Computed values

Sr4B2O6BrCl [P3m1], on the lattice of Ba4B2O6BrCl
functional: HLE16
average electronic part of the relative permittivity: 2.404
long-wavelength refractive index n∞ averaged over polarisation directions: 1.550
ne − no: -0.078

K2NaVO8 [I-42m]
functional: r2SCAN+D3(BJ)
low-frequency dielectric constant: 12.2

Mg4TeS3 [Cm]
functional: PBEsol
low-frequency dielectric constant: 7.4

Ag2CdSiS4 [Pmn21], +2.4% biaxial strain in the (010) plane
functional: HSE06
calculated minimum direct band gap: 2.179 eV
lab value: unstrained Ag2CdSiS4 (Pmn21): band gap 2.56 eV (powder, diffuse reflectance)